Simulation summary

| Crystal | Space group | System | Method | Remark | Result | measured |
|---|---|---|---|---|---|---|
| Ru7Co | Amm2 | +0.5% axial strain in the [001] direction | LDA | - | density of states within about 0.2 eV of the Fermi level 0.945 states/eV per atom | - |
| ordered Hf0.5Zr0.5W2 | F-43m | +4.5% biaxial strain parallel to (001) | WC | - | density of states within about 0.2 eV of the Fermi level 0.489 states/eV per atom | - |
| lithium-intercalated graphite (LiC6) | - | (0001) biaxial strain, ε∥ = +3%, ε⊥ = 0 | PBEsol | - | density of states within about 0.2 eV of the Fermi level 0.163 states/eV per atom; energy relative to the unstrained cell 44.97 meV/atom; mean in-plane stress, positive in tension 28.75 GPa | - |
| B1 ZrC | - | - | rVV10 | - | density of states within about 0.2 eV of the Fermi level 0.155 states/eV per atom; mean Fermi velocity 5.540 10⁵ m/s; shear modulus (Hill average) 157.6 GPa; Young's modulus (Hill average) 380.3 GPa; elastic constant C11 445.4 GPa; elastic constant C12 101.5 GPa | shear modulus = 162 GPa, Young's modulus = 400 GPa (298 K), C11 = 472 GPa (rock salt, single crystal), C12 = 98.7 GPa (rock salt, single crystal) |
| WAs2 | I4/mmm | - | PBEsol | - | density of states within about 0.2 eV of the Fermi level 0.641 states/eV per atom; mean Fermi velocity 5.755 10⁵ m/s | - |
| WMo2GeSi5 | Cm | -2.4% axial strain in the [010] direction | LAK | - | density of states within about 0.2 eV of the Fermi level 0.067 states/eV per atom | - |
| K | Im-3m | - | WC | - | density of states within about 0.2 eV of the Fermi level 0.722 states/eV per atom; mean Fermi velocity 8.480 10⁵ m/s | - |
| GeSb2Te4 | R-3m | -0.5% biaxial strain parallel to (0001) | r2SCAN | doubtful | density of states within about 0.2 eV of the Fermi level 0.309 states/eV per atom | - |
| CdSiSb2 | P4/mmm | - | WC | - | density of states within about 0.2 eV of the Fermi level 0.473 states/eV per atom | - |
| Ti3AuC | Pm-3m | cell parameters taken from Ti3TlC | rSCAN | - | density of states within about 0.2 eV of the Fermi level 0.479 states/eV per atom | - |
| TaAl | Cmmm | - | r2SCAN | - | density of states within about 0.2 eV of the Fermi level 0.356 states/eV per atom; mean Fermi velocity 6.114 10⁵ m/s; shear modulus (Hill average) 63.15 GPa; Young's modulus (Hill average) 168.3 GPa; Poisson's ratio (Hill average) 0.333; longitudinal speed of sound in a polycrystal 4.915 km/s | - |
| Heusler Co2MnSi | Fm-3m | - | WC | - | density of states within about 0.2 eV of the Fermi level 0.302 states/eV per atom; mean Fermi velocity 5.137 10⁵ m/s; spin polarisation near the Fermi level 98.46 %; largest spin moment on one atom 2.841 μB | ordered moment = 3.57 μB (Heusler, for Mn) |
| AgGa3 | P63/mmc | - | rVV10 | doubtful | density of states within about 0.2 eV of the Fermi level 0.344 states/eV per atom | - |
| CoNiGeSi | Pmmm | at 3 GPa | PBEsol | - | density of states within about 0.2 eV of the Fermi level 0.570 states/eV per atom; mean Fermi velocity 4.648 10⁵ m/s | - |
| LiIn3 | Pm-3m | cell parameters taken from YIn3 | PW91 | doubtful | density of states within about 0.2 eV of the Fermi level 0.491 states/eV per atom; mean Fermi velocity 10.27 10⁵ m/s | - |
| MoOsSe2Te2 | P2/m | - | PBEsol | - | density of states within about 0.2 eV of the Fermi level 0.546 states/eV per atom | - |
| NiCo2Si6 | P-3m1 | - | LAK | - | density of states within about 0.2 eV of the Fermi level 0.210 states/eV per atom | - |
| TaW | Cmmm | -4.5% uniaxial strain along [010] | rSCAN | - | density of states within about 0.2 eV of the Fermi level 0.699 states/eV per atom; mean Fermi velocity 6.735 10⁵ m/s | - |
| PbTaO3 | Pm-3m | - | optB88-vdW | - | density of states within about 0.2 eV of the Fermi level 0.432 states/eV per atom | - |
| romarchite (SnO) | - | -1.5% biaxial strain parallel to (001) | PBE+D3(BJ) | - | density of states within about 0.2 eV of the Fermi level 0.055 states/eV per atom; energy relative to the unstrained cell 4.328 meV/atom; mean in-plane stress, positive in tension -2.633 GPa | - |
| Pt | Fm-3m | at 6 GPa | PBE | - | density of states within about 0.2 eV of the Fermi level 1.808 states/eV per atom; mean Fermi velocity 4.267 10⁵ m/s; Drude plasma energy (mean over directions) 8.716 eV; resistivity times mean free path, ρλ (mean over directions) 3.516 10⁻¹⁶ Ω m² | Pt (Fm-3m) at ambient pressure: plasma energy = 5.1 eV |
| AuGa3 | Pm-3n | at 5 GPa | vdW-DF-cx | doubtful | density of states within about 0.2 eV of the Fermi level 0.399 states/eV per atom | - |
| ordered Ta0.2Nb0.8N | Cm | - | rSCAN | - | density of states within about 0.2 eV of the Fermi level 0.067 states/eV per atom | - |
| NbP | Fm-3m | - | rSCAN | - | density of states within about 0.2 eV of the Fermi level 0.671 states/eV per atom | - |